* MgGeO3 in P4mm, at 1.5 GPa: DFT-LDA calculated band-gap energy 1.28 eV [experimental value: MgGeO3 (Pbca) at ambient pressure: optical gap = 5.68 eV (polycrystal, 295 K, diffuse reflectance)]
* PbSnSeTe in P4/mmm: GGA-PBEsol cell volume per atom 30.1 A^3/atom
* TaMoCo6 in P-6m2, -1.5% biaxial strain in the (0001) plane: GGA-PBE D(E) averaged from about 0.2 eV below to about 0.2 eV above E_F 0.952 states/eV per atom
* Ga3NO3 in P63/m, +2.4% biaxial strain in the (10-10) plane, other dimensions held: GGA-PBEsol strain energy per atom 13.76 meV per atom, average in-plane stress (tensile positive) 7.035 GPa
* Sc2GaAlO6 in Cm, -3% uniaxial strain along [010], other dimensions held: r²SCAN strain energy per atom 10.95 meV per atom, uniaxial stress (+ tensile, − compressive) -11.00 GPa
* In2Ga3YN6 in P3m1, -0.75% biaxial strain in the (0001) plane: GGA-PBEsol calculated band-gap energy 0.56 eV
* In5GaAl2N8 in Cm, -3.6% biaxial strain in the (001) plane: GGA-PBEsol hole effective mass m_h* harmonically averaged over directions 0.279 m0, strain energy per atom 30.23 meV per atom, average in-plane stress (tensile positive) -10.07 GPa
* ZnSnCSe in I212121: r2SCAN+D3(BJ) (remark: doubtful: it includes the strain energy of another functional's geometry) E_form 0.19 eV atom⁻¹
* ordered Mo0.75W0.25Si2 in Immm, +0.5% biaxial strain in the (010) plane: CHGNet 0.3.0 (machine-learned potential) cell volume per atom 13.7 A^3/atom
* L10 NiFe, +0.5% biaxial strain in the (001) plane: r²SCAN D(E) averaged from about 0.2 eV below to about 0.2 eV above E_F 0.605 states/eV per atom, ⟨v_F⟩ 5.230 10⁵ m/s, spin polarisation in the vicinity of the Fermi level -57.17 %, max. atomic spin moment m_s 2.919 μ_B, strain energy per atom 0.324 meV per atom, average in-plane stress (tensile positive) 1.356 GPa [experimental value: unstrained Fe0.5Ni0.5 (alloy, Fm-3m): ordered moment = 2.54 μB (single crystal, for Fe, 300 K, disordered, neutron scattering)]
* RuMoN2 in P3m1: GGA-PBE D(E) averaged from about 0.2 eV below to about 0.2 eV above E_F 0.746 states/eV per atom, ⟨v_F⟩ 2.085 10⁵ m/s
* MoSeTe, sheet, +3% uniaxial strain along a shortest lattice vector, other dimensions held: PET-OMAD-S (machine-learned potential) wavenumber of the lowest-lying optical phonon at the Brillouin zone centre (negative if imaginary) 134.3 cm⁻¹
* wurtzite GeC in P63mc, at 1.5 GPa: HSE06@PBE calculated minimum direct energy gap 4.028 eV
* ordered Ge0.25Si0.75O2 in C2/m, -1% biaxial strain in the (100) plane: GGA-PBEsol (remark: without LO-TO splitting) highest phonon wavenumber at q = 0 (without LO–TO splitting) 908 cm⁻¹
* MoTe2 in Pa-3: GGA-PBE second-order elastic constant C44 32.15 GPa, max. atomic spin moment m_s 1.667 μ_B, Poisson's ratio (Voigt–Reuss–Hill average) 0.290, polycrystalline longitudinal elastic wave velocity v_l 4.243 km/s, transverse acoustic velocity v_T in polycrystalline form 2.308 km/s, elastic-constant Debye temperature T_D 259.5 K
* CuGeSb2Te5 in P3m1: PBE+SOC D(E) averaged from about 0.2 eV below to about 0.2 eV above E_F 0.476 states/eV per atom
* ThGeSe in I4/mmm, +2.4% uniaxial strain along [100], other dimensions held: r²SCAN strain energy per atom 7.021 meV per atom, uniaxial stress (+ tensile, − compressive) 3.794 GPa
* MoWCO in P3m1: PET-OMAD-S (machine-learned potential) cell volume per atom 11.9 A^3/atom
* HfZr2VN4 in Pmm2: GGA-PBE lattice parameter a 3.180 angstrom, b 4.515 angstrom, unit-cell parameter c 6.330 angstrom, density ρ 8.549 g cm⁻³, mean nearest-neighbour distance 2.210 angstrom, shortest Hf–X distance (X in the first shell) 2.182 angstrom
* K2Hg3Ge2S8 in C2: rev-vdW-DF2 electron effective mass 0.37 m0
* Zr2TiO6 in P-3m1: GGA-PBEsol calculated band-gap energy 1.86 eV
* In3Ga2Sb5 in Cm, +1.2% uniaxial strain along [100]: r²SCAN lattice parameter a 15.14 angstrom, b 4.509 angstrom, unit-cell parameter c 11.09 angstrom, density ρ 5.528 g cm⁻³, mean nearest-neighbour distance 2.736 angstrom, shortest Ga–X distance (X in the first shell) 2.667 angstrom
* ZnInAlO4 in Imma: GLLB-SC calculated band-gap energy 4.24 eV
* TaW in Cmmm, -2.4% biaxial strain in the (100) plane: GGA-PBE D(E) averaged from about 0.2 eV below to about 0.2 eV above E_F 0.686 states/eV per atom, ⟨v_F⟩ 6.709 10⁵ m/s, strain energy per atom 22.45 meV per atom, average in-plane stress (tensile positive) -9.604 GPa